* As2AuIn3Te2 (P-4m2): PBEsol lowest optical phonon frequency at Γ (imaginary shown as negative) 20.35 cm^-1
* IrNaSe2 (P-3m1): GAM lowest optical phonon frequency at Γ (imaginary shown as negative) 103.7 cm^-1
* Pt5Au (Cmmm): PBEsol lowest optical phonon frequency at Γ (imaginary shown as negative) 96.39 cm^-1
* Ca2O8Sn3 (C2/m), +1% uniaxial deformation along [010]: PBEsol lowest optical phonon frequency at Γ (imaginary shown as negative) 116.3 cm^-1, average high-frequency dielectric constant 3.769, direction-averaged n(0) 1.941
* Ba2LaVO6 (Fm-3m): PBEsol lowest optical phonon frequency at Γ (imaginary shown as negative) -112.8 cm^-1
* BeCdHgZnS4 (Pm): PBEsol lowest optical phonon frequency at Γ (imaginary shown as negative) 35.17 cm^-1
* CN4Si2 (Aea2), under +0.75% shear between [001] and [100]: r2SCAN+D3(BJ)-ATM lowest optical phonon frequency at Γ (imaginary shown as negative) 95.98 cm^-1, average high-frequency dielectric constant 3.348, direction-averaged n(0) 1.830
* O2Sc (C2/m): PET-OMat-S+D3(BJ) (machine-learned potential) lowest optical phonon frequency at Γ (imaginary shown as negative) 190.9 cm^-1
* AsCsLiNa (R3m): PBEsol lowest optical phonon frequency at Γ (imaginary shown as negative) 52.81 cm^-1
* C2SiW (Pmn21): PBEsol lowest optical phonon frequency at Γ (imaginary shown as negative) -80.14 cm^-1
* Co3Mo (Pmmn): EAM (force field) (remark: doubtful: it relaxed to a cell whose proportions differ from the given one's by over 8%) lowest optical phonon frequency at Γ (imaginary shown as negative) -50.79 cm^-1
* BeO (P63/m), under an applied pressure of 6 GPa: PBEsol lowest optical phonon frequency at Γ (imaginary shown as negative) 232.6 cm^-1, average lattice thermal conductivity at 300 K 102.2 W m-1 K-1, κL (⊥ c, 300 K) 66.43 W m-1 K-1, c-axis phonon thermal conductivity κph at T = 300 K 173.6 W m-1 K-1, mean κ_lat of the monoisotopic crystal at T = 300 K 102.5 W m-1 K-1; vs measured: BeO (P63mc) at ambient pressure: thermal conductivity 272 W/(m K) (300 K, 99.5% BeO), thermal conductivity 370 W/(m K) (300 K); BeO (bromellite, P63mc) at ambient pressure: thermal conductivity 370 W/(m K) (in the basal plane)